Simulation summary

r2SCAN+U run on MgNiFeGaO5 (space group Cm, no. 8) finished: volume = 10 Å³ per atom
r2SCAN+rVV10 run on RhVS4 (space group Cm, no. 8) finished: volume = 18 Å³ per atom
r2SCAN+rVV10 run on Zr2SnO6 (space group P21/c) finished: volume = 12 Å³ per atom
r2SCAN+rVV10 run on Te2S (space group C2, no. 5) finished: volume = 30 Å³ per atom
r2SCAN+rVV10 run on MgAuInS2 (space group P4/nmm, no. 129) finished: volume = 19 Å³ per atom
HSE06 run on Ac4Ni3Pt2Hf5Ge4As2F10 (space group R3m, no. 160) finished: volume = 17 Å³ per atom
r²SCAN run on Y3CuO5 (space group P2_1/m, no. 11) finished: volume = 15 Å³ per atom
SCAN run on Na2O (space group Fm-3m, no. 225) finished: volume = 14 Å³ per atom [measured: volume 14.25 Å³/atom (diffraction)]
r2SCAN+rVV10 run on YBiHfO5 (space group Pbca, no. 61) finished: volume = 14 Å³ per atom
r²SCAN run on Cs4SiBr3 (space group P-42m, no. 111) finished: volume = 47 Å³ per atom
r²SCAN run on K2TaTcO5F (space group Cmmm, no. 65) finished: volume = 13 Å³ per atom
r²SCAN run on ErMo3 (space group P4/nmm, no. 129) finished: volume = 19 Å³ per atom